First-principles data

Compound	Space group	Case	Method	Remark	Volume [Å³/atom]	experiment
AlGa3PAs3	Pmm2	-	PET-OMAD-S (machine-learned potential)	-	22.1	-
stannite-type CdCu2GeTe4	-	+1.6% uniaxial strain along [001]	HSE06	-	29.0	-
AuCu2VSe4	P-42m	-	PBEsol+U	-	23.0	-
VWSe2Te2	P3m1	-	rVV10	-	23.8	-
Ni2LaAsN	Cmcm	-	PBEsol	-	14.2	-
Na4Fr4Te3Se	I4mm	-	PBEsol	-	38.5	-
bismuthinite (bismuth sulfide)	-	-	LDA	-	24.0	volume = 25.36 Å³/atom (diffraction)
SnGe2SiO8	Immm	-	r²SCAN	-	9.6	-
Rh2AlAu3S6	C2/m	-	PBEsol	-	18.6	-
InTi	P4/mmm	-	r2SCAN+SOC	-	18.9	-
NaLaVO4	P4/nmm	-	PET-OMat-S (machine-learned potential)	not the ground state	13.3	-
AuZnRbS2	Cmme	-	r²SCAN	-	25.2	-
CoV5	P2/m	-	BEEF-vdW	-	12.8	-
Zn5Mg2S7	R3m	-	PBEsol	-	20.1	-
silver hexafluorotantalate	R-3m	-	LDA	-	12.5	AgTaF6 (P42/mcm): volume = 14.98 Å³/atom (diffraction)
Mo3Ir	Pm-3n	+1% uniaxial strain along [111]	PBEsol	-	15.1	-